Simulation summary

Antimony incorporated on the arsenic sublattice in skutterudite IrAs3 (1 in every 24 substituted) was studied in r²SCAN, where its a-axis length equals 8.551 Å, its ⟨d_NN⟩ (dopant site, 4-fold coordination) equals 2.591 Å and its volume change per atom equals 1.306 %. Within r²SCAN, cubic Au in Im-3m, cubic is found to have an a-axis length of 3.278 Å. monoclinic VSnS4 in P21/c, monoclinic was studied in PBEsol, where its a-axis length equals 5.857 Å, its lattice parameter b equals 6.182 Å and its lattice constant c equals 6.211 Å. Sb substituting for P (site 3 of 4) in AlB3P4 in R3m (1 in 16) was studied in r²SCAN, where its a-axis length equals 3.296 Å, its lattice constant c equals 35.03 Å, its mean distance between the dopant and the closest atom equals 2.281 Å and its volume change per atom equals 0.294 %. Selenium incorporated on the carbon sublattice in 211 MAX phase V2AlC (1 in every 8 substituted) was studied in r²SCAN, where its a-axis length equals 2.938 Å, its lattice constant c equals 13.22 Å, its ⟨d_NN⟩ (dopant site, 6-fold coordination) equals 2.253 Å and its volume change per atom equals 4.523 %. Within r²SCAN, titanium incorporated on the hafnium sublattice in cubic Hf2FeIr in Fm-3m, cubic (1 in every 16 substituted) (remark: doubtful) is found to have an a-axis length of 6.412 Å, a ⟨d_NN⟩ (dopant site, 8-fold coordination) of 2.739 Å and a volume change per atom of -0.789 %. Within r²SCAN, chromium incorporated on the zirconium sublattice (8-fold site) in D88 Zr5Si3 (1 in every 20 substituted) is found to have an a-axis length of 7.946 Å, a lattice constant c of 5.516 Å, a ⟨d_NN⟩ (dopant site, 8-fold coordination) of 2.697 Å and a volume change per atom of -2.260 %. Within HSE06, Ba3Se2Po in P-3m1 is found to have an a-axis length of 4.807 Å, a lattice constant c of 11.85 Å, a crystal density of 5.454 g/cm³, a mean nearest-neighbour distance of 3.377 Å and a shortest interatomic distance of 3.346 Å. Tin incorporated on the tantalum sublattice in orthorhombic TiTa2Mo in Immm, orthorhombic (1 in every 18 substituted) was studied in r²SCAN, where its a-axis length equals 3.251 Å, its lattice parameter b equals 4.625 Å, its lattice constant c equals 9.148 Å, its ⟨d_NN⟩ (dopant site, 14-fold coordination) equals 3.042 Å and its volume change per atom equals 0.506 %. Gold incorporated on the mercury sublattice (site 1 of 2) in triclinic ordered Cd0.5Hg0.5Se in P1, triclinic (1 in every 8 substituted) was studied in r²SCAN, where its a-axis length equals 4.342 Å, its lattice parameter b equals 7.499 Å, its lattice constant c equals 7.531 Å, its ⟨d_NN⟩ (dopant site, 4-fold coordination) equals 2.585 Å and its volume change per atom equals -0.975 %. Within r²SCAN, Bi substituting for As (site 3 of 3) in Ga7P2As5 in I-4m2 (1 in 10) is found to have an a-axis length of 3.997 Å, a lattice constant c of 39.55 Å, a ⟨d_NN⟩ (dopant site, 4-fold coordination) of 2.631 Å and a volume change per atom of 2.540 %. Rh substituting for Co (site 5 of 5) in Co5Ni3Ag2 in P3m1 (20% Rh) was studied in r²SCAN, where its a-axis length equals 2.605 Å, its lattice constant c equals 21.27 Å, its ⟨d_NN⟩ (dopant site, 12-fold coordination) equals 2.587 Å and its volume change per atom equals 3.411 %. A film with its surfaces parallel to the (0001) planes of ordered GaP0.5As0.5 (slab thickness of about 13 Å) was studied in PBEsol, where its a-axis length equals 3.916 Å, its mean nearest-neighbour distance equals 2.403 Å and its distance between the outermost atomic planes equals 10.65 Å. Zinc incorporated on the aluminum sublattice in rhombohedral InAlAsSb in R3m, rhombohedral (1 in every 7 substituted) was studied in r²SCAN, where its a-axis length equals 4.329 Å, its lattice constant c equals 21.29 Å, its ⟨d_NN⟩ (dopant site, 4-fold coordination) equals 2.580 Å and its volume change per atom equals -0.366 %. Within PBEsol, scandium incorporated on the strontium sublattice in trigonal SrCaZn2Sn2 in P3m1, trigonal (1 in every 4 substituted) is found to have an a-axis length of 4.654 Å, a lattice constant c of 7.476 Å, a ⟨d_NN⟩ (dopant site, 14-fold coordination) of 3.332 Å and a volume change per atom of -3.889 %. Within HSE06, In2Ga3P4As in Cm is found to have an a-axis length of 13.30 Å, a lattice parameter b of 4.004 Å, a lattice constant c of 9.853 Å, a crystal density of 4.627 g/cm³, a mean nearest-neighbour distance of 2.418 Å and a lattice angle β of the conventional cell of 119.3 deg. Experiment gives ZnV2O4 (I41/amd) a = 5.953, c = 8.374 Å (1.8 K, neutron powder diffraction). tetragonal ZnV2O4 was studied in PBEsol, where its a-axis length equals 5.840 Å and its lattice constant c equals 8.378 Å. A freestanding sheet of Bi2Sb4S4Te5 was studied in PBEsol, where its a-axis length equals 4.112 Å, its lattice parameter b equals 10.89 Å and its distance between the outermost atomic planes equals 7.289 Å. Experimentally, NaNpCO5 (Pmn21) has a = 4.856, b = 4.368, c = 10.68 Å (diffraction, on the paper's own axes). Within PBEsol, NaNpCO5 in Pmn21 is found to have an a-axis length of 4.865 Å, a lattice parameter b of 4.333 Å and a lattice constant c of 10.90 Å. Within r2SCAN+D3(BJ), S substituting for Se (site 4 of 8) in WTiMo2Se8 in Cm (1 in 16) is found to have an a-axis length of 26.32 Å, a lattice parameter b of 3.323 Å, a lattice constant c of 5.793 Å, a ⟨d_NN⟩ (dopant site, 3-fold coordination) of 2.390 Å and a volume change per atom of -0.730 %. Within r2SCAN+rVV10, Na substituting for Bi in skippenite (Bi2Se2Te) in R-3m (1 in 14) is found to have an a-axis length of 4.223 Å, a lattice constant c of 29.63 Å, a ⟨d_NN⟩ (dopant site, 6-fold coordination) of 3.106 Å and a volume change per atom of -1.708 %. Antimony incorporated on the palladium sublattice in Cu3Au-type PdCu3 (1 in every 8 substituted) was studied in r²SCAN, where its a-axis length equals 3.692 Å, its ⟨d_NN⟩ (dopant site, 12-fold coordination) equals 2.665 Å and its volume change per atom equals 1.625 %. Tungsten incorporated on the tantalum sublattice (site 2 of 4) in trigonal Ta4Nb4CN3 in P3m1, trigonal (1 in every 16 substituted) was studied in r²SCAN, where its a-axis length equals 3.113 Å, its lattice constant c equals 19.44 Å, its ⟨d_NN⟩ (dopant site, 3-fold coordination) equals 2.153 Å and its volume change per atom equals -0.292 %. tetragonal Li2BaAs2 in I4/mmm, tetragonal was studied in PBEsol, where its a-axis length equals 4.511 Å, its lattice constant c equals 10.62 Å, its crystal density equals 4.628 g/cm³, its mean nearest-neighbour distance equals 2.757 Å and its average bond length from As to its 5 closest atoms equals 2.625 Å. Within r²SCAN, cubic Sc6Si2C in Fm-3m, cubic is found to have an a-axis length of 8.760 Å, a crystal density of 3.339 g/cm³, a mean nearest-neighbour distance of 2.379 Å and a shortest interatomic distance of 2.173 Å. rhombohedral CaIn2PbCl6 in R3, rhombohedral was studied in r²SCAN, where its a-axis length equals 7.704 Å and its lattice constant c equals 18.61 Å. Within r²SCAN, tetragonal SrNiGe3 in I4mm, tetragonal is found to have an a-axis length of 4.363 Å and a lattice constant c of 9.976 Å. Within PBEsol, antimony incorporated on the iridium sublattice in hexagonal IrAl3 in P63/mmc, hexagonal (25% Sb-doped) is found to have an a-axis length of 4.244 Å, a lattice constant c of 8.572 Å, a ⟨d_NN⟩ (dopant site, 11-fold coordination) of 3.257 Å and a volume change per atom of 10.87 %. Within r²SCAN, indium incorporated on the copper sublattice in stannite Cu2CdGeSe4 (1 in every 8 substituted) is found to have an a-axis length of 5.843 Å, a lattice constant c of 11.33 Å, a ⟨d_NN⟩ (dopant site, 4-fold coordination) of 2.625 Å and a volume change per atom of 4.577 %. Chlorine incorporated on the oxygen sublattice (next to 1 Al, 1 Cu and 2 In) in monoclinic Cu2InAlO4 in P2/m, monoclinic (1 in every 16 substituted) was studied in r²SCAN, where its a-axis length equals 5.535 Å, its lattice parameter b equals 3.071 Å, its lattice constant c equals 6.090 Å, its ⟨d_NN⟩ (dopant site, 4-fold coordination) equals 2.573 Å and its volume change per atom equals 3.249 %. Iodine incorporated on the tellurium sublattice in monoclinic Cd2Zn2Se3Te in C2, monoclinic (1 in every 4 substituted) was studied in r²SCAN, where its a-axis length equals 13.32 Å, its lattice parameter b equals 6.068 Å, its lattice constant c equals 6.083 Å, its ⟨d_NN⟩ (dopant site, 4-fold coordination) equals 2.948 Å and its volume change per atom equals 1.847 %. Within r²SCAN, Ni4Ag3In3 in P-3m1 is found to have an a-axis length of 4.290 Å and a lattice constant c of 10.43 Å.